Zr2TaOs5B2 (space group P4/mbm) by r2SCAN -> volume 14.1 Å³ per atom
NbCoRu (space group I4mm) by r2SCAN -> bulk modulus 219 GPa
UCoGa5 (space group P4/mmm) by r2SCAN -> calculated band gap 0.00 eV; vs observed: band gap = 0 eV (a metal, no gap)
ScGaO3 (space group C2/m) by HSEsol -> calculated least direct gap 5.37 eV, calculated band gap with spin-orbit coupling 5.36 eV, density 4.69 g/cm³, energy above competing phases 2 meV/atom
Pb4Sb2Te7 (space group R-3m) by r²SCAN+rVV10 -> exfoliation energy 20.1 meV/Å²
Li3DyPd8Sn4(114) (space group P4/mmm) by r2SCAN -> work function 3.94 eV
hexagonal InGaO3 (space group P6_3/mmc) by HSE06 with spin-orbit coupling where it matters, averaged at 300 K, over all directions -> mean hole mass in HSE06 2.57 mₑ
ScCo3Al2 (space group P-3m1) by PBEsol -> mean energy of a set of vacancies 1.28 eV
Mg2PN3 (space group Cc) by HSE06 -> calculated least direct gap 4.80 eV
Sc4SiSe3 (space group I4/mmm) by r²SCAN+rVV10 -> magnetic moment 0.00 μB per atom
melilite-type La2Be2GeO7 by an optimally tuned hybrid (PBE-based) -> tuned share of exact exchange at short range 27.6 %, spread of the Wannier function that it's tuned on 1.32 Å²
Y6Co2In (space group Immm) by r²SCAN+rVV10 -> density 5.55 g/cm³, energy above competing phases 13 meV/atom, cohesive energy 4.52 eV/atom, states at Fermi level 0.67 per eV per atom
Sr4Al6O13 (space group I-43m) by an estimate of Ce³⁺'s light (r²SCAN+U ΔSCF and a learned potential's force constants, scaled to measurement) -> estimated energy of Ce³⁺'s 5d-4f emission 3.04 eV
monoclinic NaNiO2 by r²SCAN+U -> bulk modulus 126 GPa; vs observed: bulk modulus = 119.6 GPa (monoclinic Jahn-Teller distorted layered, 290 K, high-pressure neutron powder diffraction)
Rb3Au3As2 (space group R-3m) by r2SCAN -> density 6.81 g/cm³, energy above competing phases -71 meV/atom, cohesive energy 2.86 eV/atom
Gd2OsAg (space group P4/mmm) by r2SCAN -> density 11.38 g/cm³, energy above competing phases 4 meV/atom, cohesive energy 5.00 eV/atom, states at Fermi level 0.49 per eV per atom